Simulation summary

formula  symmetry  case  theory  remark  highest phonon wavenumber at q = 0 (without LO–TO splitting) [cm-1]  observed
CaNiSn  P4/nmm, no. 129  cell parameters taken from CaNiGe  HSE06  without LO-TO splitting  245  -
ScPtRhIn  F-43m, no. 216  -  MACE-MPA-0 (machine-learned potential)  without LO-TO splitting  198  -
Lu2PbBr2  R-3m, no. 166  cell parameters taken from Lu2PbCl2  r2SCAN+D3(BJ)  without LO-TO splitting  170  -
CuCNSe  P63mc  on the lattice of CuCNS  PET-OMat-S (machine-learned potential)  without LO-TO splitting  2238  -
alpha-quartz SiO2  P3221  +1.5% uniaxial strain along [0001]  PBEsol  without LO-TO splitting  1138  unstrained SiO2 (P3221): highest zone-centre phonon = 1157 cm⁻¹ (1.5 K, infrared reflectivity fit)
CaC2-type barium peroxide  -  uniaxially strained by -0.75% along [001]  r2SCAN  without LO-TO splitting  915  unstrained BaO2 (I4/mmm): highest zone-centre phonon = 843 cm⁻¹ (powder, Raman)
Hg4SeSPo2  I-4, no. 82  -  PBEsol  without LO-TO splitting  230  -
Rh3Pt3Au2Zn4  I4/mmm, no. 139  uniaxially strained by -2.4% along [001]  PBEsol  without LO-TO splitting  245  -
FeB-type titanium monosilicide  -  (001)-plane biaxial strain: +0.5%  r2SCAN  without LO-TO splitting  457  -
indium bismuthide  P4/nmm, no. 129  (001)-plane biaxial strain: +2.4%, cell clamped out of plane  HSE06  without LO-TO splitting  120  -
CdSiF6  Fm-3m, no. 225  -  LDA  without LO-TO splitting  742  -
PbSbO2F  P2_1/m, no. 11  -  PBEsol  without LO-TO splitting  597  -
Cd2GeTe4  I-4, no. 82  cell parameters taken from Hg2GeTe4  HSE06  without LO-TO splitting  242  -
BeLiAgGeS4  I-4, no. 82  -  r2SCAN  without LO-TO splitting  551  -
ZnAsS3  C2/m  -  rVV10  without LO-TO splitting  384  -
Mg3Y2La  P4/mmm, no. 123  -  HSE06  without LO-TO splitting  217  -
AlPt  P4/mmm, no. 123  -  AM05  without LO-TO splitting  234  -
Sc2AsPO6  R3m, no. 160  -  r2SCAN+D3(BJ)  without LO-TO splitting  856  -
SrPdCu2  R-3m  -  MACE-MPA-0 (machine-learned potential)  without LO-TO splitting  190  -
Sr2Pd  Fm-3m, no. 225  -  N12  without LO-TO splitting  131  -
bismuth telluride  P2_1/m, no. 11  -  r2SCAN  without LO-TO splitting  139  Bi2Te3 (rhombohedral, R-3m): highest zone-centre phonon = 133 cm⁻¹ (300 K, Raman)
CrMn2Pt  P4/mmm, no. 123  -  PET-OMat-S (machine-learned potential)  without LO-TO splitting  242  -
KTlAgTaSe4  I222, no. 23  cell parameters taken from KTlInTaSe4  PBEsol  without LO-TO splitting  253  -
AgSnGaF6  P3  -  PBEsol  without LO-TO splitting  500  -
Cd3Hg2Te5  R3m  -  r2SCAN  without LO-TO splitting  153  -
magnesium orthogermanate  Imma, no. 74  pressure: 16 GPa  PBEsol  without LO-TO splitting  848  Mg2GeO4 (Fd-3m) at ambient pressure: highest zone-centre phonon = 777 cm⁻¹ (powder, Raman)
RuIn3  P4_2/mnm, no. 136  uniaxial [110] strain of +2.4%, laterally clamped  r2SCAN  without LO-TO splitting  240  -
Ta2NbCN2  Pm, no. 6  +1.5% shear, axes [100] and [010]  r2SCAN  without LO-TO splitting  734  -
SnPbGe2  P-4m2, no. 115  -  PBEsol  without LO-TO splitting  211  -
Ga2Al2N3P  P3m1, no. 156  -  r2SCAN  without LO-TO splitting  743  -
Ca2ZnNi2  Immm, no. 71  (100)-plane biaxial strain: +1.6%  PBEsol  without LO-TO splitting  223  -
Cs3NaAu4  Pm-3m, no. 221  -  PET-MAD-S 1.6 (machine-learned potential)  without LO-TO splitting  77  -